DFT results

compound	space group	theory	result	experimental value
CsPd2O3	R-3m	Boltzmann equation in r2SCAN	fraction of the phonon thermal conductivity carried by interband tunneling at 300 K (r2SCAN BTE) 3.93 %; r2SCAN Boltzmann-transport lattice thermal conductivity anisotropy (highest/lowest direction) at 300 K 4.63; lattice thermal conductivity along the least conductive direction at 300 K (BTE, r2SCAN) 1.87 W/mK; mean relative phonon linewidth at 300 K (BTE, r2SCAN) 1.17 %; κ_l,avg (300 K, phonon BTE, r2SCAN) 6.39 W/mK; r²SCAN κ_l,avg at T = 300 K and grain size d = 20 nm 3.24 W/mK	-
LiAlTe2	I-42d	Boltzmann equation in r2SCAN+rVV10	fraction of the phonon thermal conductivity carried by interband tunneling at 300 K (r2SCAN BTE) 1.51 %; r2SCAN Boltzmann-transport lattice thermal conductivity anisotropy (highest/lowest direction) at 300 K 1.35; lattice thermal conductivity along the least conductive direction at 300 K (BTE, r2SCAN) 5.65 W/mK; mean relative phonon linewidth at 300 K (BTE, r2SCAN) 1.03 %; κ_l,avg (300 K, phonon BTE, r2SCAN) 6.30 W/mK	-
LaVN3	P1	Boltzmann equation in r2SCAN	fraction of the phonon thermal conductivity carried by interband tunneling at 300 K (r2SCAN BTE) 3.09 %; r2SCAN Boltzmann-transport lattice thermal conductivity anisotropy (highest/lowest direction) at 300 K 1.66; lattice thermal conductivity along the least conductive direction at 300 K (BTE, r2SCAN) 5.27 W/mK; mean relative phonon linewidth at 300 K (BTE, r2SCAN) 1.54 %; κ_l,avg (300 K, phonon BTE, r2SCAN) 6.85 W/mK	-
Ga2GeTe	I-42d	Boltzmann equation in r2SCAN+rVV10	fraction of the phonon thermal conductivity carried by interband tunneling at 300 K (r2SCAN BTE) 1.44 %; r2SCAN Boltzmann-transport lattice thermal conductivity anisotropy (highest/lowest direction) at 300 K 1.16; lattice thermal conductivity along the least conductive direction at 300 K (BTE, r2SCAN) 9.57 W/mK; mean relative phonon linewidth at 300 K (BTE, r2SCAN) 0.90 %; κ_l,avg (300 K, phonon BTE, r2SCAN) 10.56 W/mK; average lattice thermal conductivity at 300 K for a grain size of 20 nm (r2SCAN+rVV10) 2.68 W/mK	-
SrMg2As2	P-3m1	Boltzmann equation in r2SCAN	fraction of the phonon thermal conductivity carried by interband tunneling at 300 K (r2SCAN BTE) 0.85 %; r2SCAN Boltzmann-transport lattice thermal conductivity anisotropy (highest/lowest direction) at 300 K 1.09; lattice thermal conductivity along the least conductive direction at 300 K (BTE, r2SCAN) 7.65 W/mK; mean fractional phonon linewidth ⟨Γ/ω⟩ at T = 300 K from r²SCAN 0.9 %; κ_l,avg (300 K, phonon BTE, r2SCAN) 8.08 W/mK	-
NiAs-type BaO	P63/mmc	Boltzmann equation in r2SCAN	fraction of the phonon thermal conductivity carried by interband tunneling at 300 K (r2SCAN BTE) 4.22 %; κ_ph anisotropy (most conductive over least conductive direction) at T = 300 K in r2SCAN 1.18; smallest principal value of the lattice thermal conductivity tensor at 300 K calculated with the r²SCAN functional 4.23 W/mK; mean fractional phonon linewidth ⟨Γ/ω⟩ at T = 300 K from r²SCAN 4.2 %; κ_l,avg (300 K, phonon BTE, r2SCAN) 4.48 W/mK	BaO (Fm-3m): thermal conductivity = 3 W/(m K) (300 K, experimental value quoted from Landolt-Börnstein)
In4AsP3	Amm2	Boltzmann equation in r2SCAN	fraction of the phonon thermal conductivity carried by interband tunneling at 300 K (r2SCAN BTE) 0.21 %; r2SCAN Boltzmann-transport lattice thermal conductivity anisotropy (highest/lowest direction) at 300 K 1.15; lattice thermal conductivity along the least conductive direction at 300 K (BTE, r2SCAN) 32.86 W/mK; mean relative phonon linewidth at 300 K (BTE, r2SCAN) 0.61 %; κ_l,avg (300 K, phonon BTE, r2SCAN) 35.27 W/mK	-
YAl3N4	Cm	Boltzmann equation in r2SCAN	fraction of the phonon thermal conductivity carried by interband tunneling at 300 K (r2SCAN BTE) 0.00 %; r2SCAN Boltzmann-transport lattice thermal conductivity anisotropy (highest/lowest direction) at 300 K 2.26; lattice thermal conductivity along the least conductive direction at 300 K (BTE, r2SCAN) 19.11 W/mK; mean fractional phonon linewidth ⟨Γ/ω⟩ at T = 300 K from r²SCAN 0.6 %; κ_l,avg (300 K, phonon BTE, r2SCAN) 28.43 W/mK	-